Computed values

HSE06@PBE gives La5 O9 Y1 in Cm a calculated smallest direct gap of 5.783 eV.

HSE06@PBE gives Cl1 F3 Sr2 in R3m a calculated smallest direct gap of 7.419 eV.

HSE06@PBE gives S1 Se1 Sn1 in P3m1 a calculated smallest direct gap of 1.737 eV.

r2SCAN gives ordered Zr0.25Ti0.75O2 in C222 a calculated smallest direct gap of 2.661 eV.

Experimentally, Cs3Sb (alloy, Fd-3m) has a band gap of 1.6 eV (300 K). PBE0 predicts that cubic Cs3Sb in Fm-3m has a calculated smallest direct gap of 2.315 eV.

PBE0@PBE predicts that ordered Mg0.5Cd0.5S in P3m1 (-3% strain along [11-20], no Poisson relaxation) has a calculated smallest direct gap of 3.695 eV.

PBEsol gives ordered Sn0.5Si0.5O2 in C2221 (biaxial ε∥ = +1%, (001) plane) a calculated smallest direct gap of 3.030 eV.

GLLB-SC predicts that ordered W0.5Mo0.5SeTe in P3m1 (+6.75% [11-20]/[0001] shear strain) has a calculated smallest direct gap of 1.435 eV.

In experiments on AgInTe2 (I-42d), the smallest direct gap is 1.12 eV (300 K, absorption). revPBE+D3(BJ) predicts that chalcopyrite AgInTe2 has a calculated smallest direct gap of 0.219 eV.

In the lab, Li3PO4 (Pnma) shows an optical gap of 8.16 eV (single crystal, 293 K, optical absorption edge at K = 100 cm-1). HSEsol predicts that beta-Li3PO4 in Pmn21 has a calculated smallest direct gap of 7.736 eV.

mBJ predicts that Ge1 N4 Si2 in Cc (biaxial ε∥ = -2.25%, (001) plane) has a calculated smallest direct gap of 4.942 eV.

WC gives a sheet of Bi2Te2Se (+3% biaxial strain in its plane) a calculated smallest direct gap of 1.065 eV.

PBE0@PBE predicts that Cs1 Lu1 S2 in R-3m has a calculated smallest direct gap of 4.562 eV.

Experiment gives GaP (F-43m) a smallest direct gap of 2.77 eV (E0 transition). HSEsol predicts that 3C-GaP has a calculated smallest direct gap of 2.457 eV.

In the lab, Ga0.5Al1.5O3 (alloy, R-3c) shows a band gap of 7.88 eV (film, XPS energy-loss onset). LDA gives ordered Ga0.5Al1.5O3 in Pm (biaxial ε∥ = +1.6%, (001) plane) a calculated smallest direct gap of 3.032 eV.

HSE06 predicts that cubic SrZrO3 in Pm-3m has a calculated smallest direct gap of 5.283 eV.

PW91 gives KLiBi2O6 in R32 a calculated smallest direct gap of 0.280 eV.

HSE06 predicts that Cd1 Se1 Te2 Zn2 in Cm has a calculated smallest direct gap of 1.657 eV.

PBE0@PBE predicts that vacancy-ordered double perovskite K2SnCl6 in Fm-3m (+1% axial strain in the [111] direction) has a calculated smallest direct gap of 4.545 eV.

r²SCAN0 predicts that ordered Ba0.5Ca0.5TiO3 in R3m (in the BaSrTi2O6 lattice) has a calculated smallest direct gap of 4.850 eV.

PBEsol predicts that a two-dimensional crystal of ordered HfSnTe0.5S1.5Se2 (under an in-plane biaxial strain of +2%) has a calculated smallest direct gap of 0.323 eV.

HSE06@PBE gives As3 Cl3 Cs4 in Cm (biaxial ε∥ = -1%, (001) plane) a calculated smallest direct gap of 1.036 eV.

LDA gives O7 Sc1 Si2 Y1 in C2 ((001) in-plane biaxial strain of +1.5%, no out-of-plane cell relaxation) a calculated smallest direct gap of 4.470 eV.

PBE0@PBE gives Nb1 O5 Ta1 in P21/m (biaxial ε∥ = -1.5%, (001) plane) a calculated smallest direct gap of 5.183 eV.

HSE06@PBE predicts that ordered Sn0.25Ge0.25Si0.5O2 in Immm (at p = 9 GPa) has a calculated smallest direct gap of 4.879 eV.

HSE06@PBE gives ordered Ge0.5Si0.5O2 in C2221 (-1% axial strain in the [001] direction) a calculated smallest direct gap of 6.088 eV.

r2SCAN predicts that NaScZn4P4 in P2/m has a calculated smallest direct gap of 0.453 eV.

PBE0@PBE predicts that As1 In3 P2 in Cc (+1% axial strain in the [001] direction) has a calculated smallest direct gap of 1.542 eV.

PW91 predicts that Ga2 In1 N3 in Cm (-3% strain along [010], no Poisson relaxation) has a calculated smallest direct gap of 0.507 eV.

When TiO2 (P42/mnm) is measured, the smallest direct gap is 3.2 eV (rutile). rSCAN gives rutile TiO2 in P42/mnm a calculated smallest direct gap of 2.352 eV.

HSE06@PBE predicts that Ba3 O2 Se1 in I4/mmm has a calculated smallest direct gap of 2.730 eV.

HSE06@PBE predicts that C2 Si1 Zr1 in Cm (-3% strain along [001], no Poisson relaxation) has a calculated smallest direct gap of 0.612 eV.